optB86b-vdW+U gives KYSe$_{2}$ (space group R-3m) a computed bandgap of 1.84 eV.

hybrid DFT (HSE06) gives MnAl2 (space group P4/mmm) (on the lattice of MnGa2) a computed bandgap of 0.00 eV.

DFT (PBEsol) predicts that SrAl2 (space group I41/amd) has a computed bandgap of 0.00 eV.

DFT (r2SCAN) gives AlB2N3 (space group I-4m2) (at 1.5 GPa) a computed bandgap of 3.82 eV.

HISS predicts that Mg3Zn2Se5 (space group I-4m2) (+3% uniaxial strain along [110]) has a computed bandgap of 3.34 eV.

r2SCAN+rVV10 gives Ni$_{2}$Pt$_{2}$Al (space group C2/m) a computed bandgap of 0.00 eV.

OFR2 gives Zn$_{2}$GeO$_{4}$ (space group I-42m) a computed bandgap of 2.03 eV. In the lab, Zn2GeO4 (willemite, R-3) shows a band gap of 4.6 eV.

DFT (LDA) predicts that MgBePb$_{2}$P$_{4}$ (space group I-4) has a computed bandgap of 0.19 eV.

hybrid DFT (HSE06) predicts that MnPt$_{5}$ (space group Cmmm) (+1% biaxial strain in the (010) plane) has a computed bandgap of 0.00 eV.

r2SCAN+D3(BJ) gives rock-salt NbC (space group Fm-3m) (-1% biaxial strain in the (110) plane) a computed bandgap of 0.00 eV. Experimentally, unstrained NbC (NaCl type, Fm-3m) has a band gap of 0 eV (a metal, no gap).

MN12-SX predicts that ordered Mg$_{0.25}$Cd$_{0.75}$ (space group Pm-3m) (on the lattice of MgIn3) has a computed bandgap of 0.00 eV. Experiment gives unstrained Mg0.25Cd0.75 (DO_19, P63/mmc) a band gap of 0 eV (a metal, no gap).

hybrid DFT (HSE06) gives AlW2Mo5 (space group I4/mmm) a computed bandgap of 0.00 eV.

DD-r2SCANH predicts that Pt2S2ClF3 (space group P1) has a computed bandgap of 3.73 eV.

B3PW91 gives CuAl$_{2}$Se$_{3}$I (space group Cm) a computed bandgap of 2.67 eV.

vdW-DF3-opt2 predicts that BaAg$_{2}$Al (space group R-3m) has a computed bandgap of 0.00 eV.

hybrid DFT (HSE06) gives Cs$_{2}$ZrSe$_{3}$ (space group Cmcm) a computed bandgap of 2.23 eV.

HISS predicts that TaSe$_{2}$ (space group R-3m) (+3% biaxial strain in the (0001) plane, other dimensions held) has a computed bandgap of 0.00 eV. Experimentally, unstrained TaSe2 (P63/mmc) has a band gap of 0 eV (a metal, no gap).

hybrid DFT (HSE06) predicts that TlSbF$_{4}$ (space group C2) (-1% biaxial strain in the (001) plane) has a computed bandgap of 5.45 eV.

hybrid DFT (HSE06) predicts that LaSn$_{2}$ (space group Fd-3m) has a computed bandgap of 0.00 eV.

mTASK predicts that LuCoH$_{6}$ (space group R-3m) has a computed bandgap of 2.74 eV.

r2SCANh predicts that Au$_{2}$CdSiTe$_{4}$ (space group I-42m) has a computed bandgap of 0.40 eV.

hybrid DFT (HSE06) predicts that Al$_{2}$CS (space group I-42d) has a computed bandgap of 2.52 eV.

hybrid DFT (HSE06) gives SrTiSb (space group I4/mmm) (-0.5% biaxial strain in the (110) plane) a computed bandgap of 0.00 eV.

optB86b-vdW+U predicts that MgV$_{2}$O$_{6}$ (space group C2/m) (-3.6% uniaxial strain along [100]) (remark: doubtful: a label or description may not fit the structure that was computed) has a computed bandgap of 2.97 eV.

DFT (PBEsol) gives Ti$_{4}$Ru$_{3}$In (space group P4/mmm) a computed bandgap of 0.00 eV.

SCAN0 predicts that In$_{2}$Al$_{2}$SbAs$_{3}$ (space group P-4m2) (+1.5% uniaxial strain along [001], other dimensions held) has a computed bandgap of 1.76 eV.

HSE12s gives In$_{3}$GaN$_{2}$Sb$_{2}$ (space group Cm) a computed bandgap of 0.00 eV.

DFT (r2SCAN) gives WCuIrRh (space group F222) a computed bandgap of 0.00 eV.

DFT (LDA) predicts that Au$_{5}$Cu (space group P-62m) (on the lattice of Au5Ag) has a computed bandgap of 0.00 eV.

GFN1-xTB (tight binding) gives ordered Sn$_{0.125}$Si$_{0.875}$ (space group R3) (+3% biaxial strain in the (0001) plane) a computed bandgap of 0.00 eV.

SCAN gives γ-TiCu (space group P4/nmm) a computed bandgap of 0.00 eV.

hybrid DFT (HSE06) gives TiCoCuIn (space group F-43m) a computed bandgap of 0.00 eV.